{"formula": "AuCuIn2Se4", "sg": "I-4", "xc": "HISS+SOC", "volume per atom [Å³ per atom]": 26}
{"formula": "NbTa₃", "sg": "Cmcm, no. 63", "xc": "r2SCAN+D3(BJ)-ATM+SOC", "volume per atom [Å³ per atom]": 18}
{"formula": "NbS₅V", "sg": "Pnma, no. 62", "xc": "hybrid DFT (HSE06)", "volume per atom [Å³ per atom]": 30}
{"formula": "AsGdO₄", "sg": "I4₁/amd, no. 141", "xc": "SevenNet-l3i5 (machine-learned potential)", "volume per atom [Å³ per atom]": 14}
{"formula": "GaMgRhTi", "sg": "F-43m, no. 216", "xc": "DFT (r2SCAN)", "volume per atom [Å³ per atom]": 15}
{"formula": "RbAlPH", "sg": "P63mc", "case": "+1.5% biaxial strain in the (0001) plane", "xc": "DFT-LDA", "volume per atom [Å³ per atom]": 21}
{"formula": "Hf4PtZn", "sg": "Cmmm", "xc": "BLYP", "volume per atom [Å³ per atom]": 20}
{"formula": "Ni2Si", "sg": "Pmmn", "xc": "PET-OMat-S (machine-learned potential)", "volume per atom [Å³ per atom]": 11, "experiment": "Ni2Si (P63/mmc): volume = 10.22 Å³/atom (diffraction)"}
{"formula": "Cl₄KRb₂Tl", "sg": "P2/m, no. 10", "xc": "N12", "volume per atom [Å³ per atom]": 34}
{"formula": "Pd2CuZn5", "sg": "I4/mmm", "xc": "r2SCAN+rVV10", "volume per atom [Å³ per atom]": 13}
{"formula": "CoTa₃W₂", "sg": "P4/mmm, no. 123", "xc": "DFT (PBEsol)", "volume per atom [Å³ per atom]": 16}
{"formula": "Ta2WMo", "sg": "P4mm", "xc": "EAM (force field)", "volume per atom [Å³ per atom]": 17}
{"formula": "AlCuRh₂", "sg": "P4/mmm, no. 123", "xc": "TM", "volume per atom [Å³ per atom]": 13}
{"formula": "La₂LuO₃", "sg": "P-3m1, no. 164", "xc": "DFT (r2SCAN)", "volume per atom [Å³ per atom]": 16}
{"formula": "OPb₅Sb₂Te", "sg": "P4/mmm, no. 123", "xc": "SevenNet-0 (machine-learned potential)", "volume per atom [Å³ per atom]": 31}
{"formula": "GeSi₂Zr", "sg": "I4/mmm, no. 139", "xc": "MS-PBEl", "volume per atom [Å³ per atom]": 17}
{"formula": "LiO₈", "sg": "Cm, no. 8", "case": "at p = 1.5 GPa", "xc": "rev-vdW-DF2", "volume per atom [Å³ per atom]": 10}
{"formula": "Cl₃Cs₂F₂Zn", "sg": "Amm2, no. 38", "xc": "DFT (PBEsol)", "volume per atom [Å³ per atom]": 26}
{"formula": "Se₂TeZn₃", "sg": "C222, no. 21", "xc": "PET-OMat-S+D3(BJ) (machine-learned potential)", "volume per atom [Å³ per atom]": 22}
{"formula": "GaRhS", "sg": "Pmn2₁, no. 31", "xc": "hybrid DFT (HSE06)", "volume per atom [Å³ per atom]": 16}
{"formula": "HfIn₃Sc₂", "sg": "P4/mmm, no. 123", "xc": "MACE-MPA-0 (machine-learned potential)", "volume per atom [Å³ per atom]": 22}
{"formula": "PbSn4SeTe4", "sg": "I4mm", "case": "+2% biaxial strain in the (100) plane", "xc": "MACE-MPA-0 (machine-learned potential)", "volume per atom [Å³ per atom]": 33}
{"formula": "AgSScSe", "sg": "Cm, no. 8", "xc": "optPBE-vdW", "volume per atom [Å³ per atom]": 21}
{"formula": "KRbCrH5", "sg": "Pmmm", "xc": "DFT (r2SCAN)", "remark": "not the ground state", "volume per atom [Å³ per atom]": 17}
{"formula": "Au₂Ga₂MgSr", "sg": "P-3m1, no. 164", "xc": "optPBE-vdW", "volume per atom [Å³ per atom]": 22}
{"formula": "Ca₂MgSTe₂", "sg": "Immm, no. 71", "xc": "WC", "volume per atom [Å³ per atom]": 27}
{"formula": "SiSn", "sg": "Pmma, no. 51", "xc": "hybrid DFT (HSE06)", "volume per atom [Å³ per atom]": 27}
{"formula": "AgAlTe2", "sg": "I-42d", "xc": "DFT (PBEsol)", "volume per atom [Å³ per atom]": 30, "experiment": "volume = 29.31 Å³/atom (diffraction)"}
{"formula": "CsCaP", "sg": "P4/nmm", "xc": "r2SCAN+D3(BJ)-ATM+SOC", "volume per atom [Å³ per atom]": 34}
{"formula": "LuNi4Au", "sg": "F-43m", "xc": "DFT (r2SCAN)", "volume per atom [Å³ per atom]": 13}
{"formula": "BaPRu", "sg": "P4/nmm, no. 129", "xc": "DFT (PBEsol)", "volume per atom [Å³ per atom]": 26}
{"formula": "Cl₆InK₂Sc", "sg": "R-3, no. 148", "xc": "DFT (r2SCAN)", "volume per atom [Å³ per atom]": 31}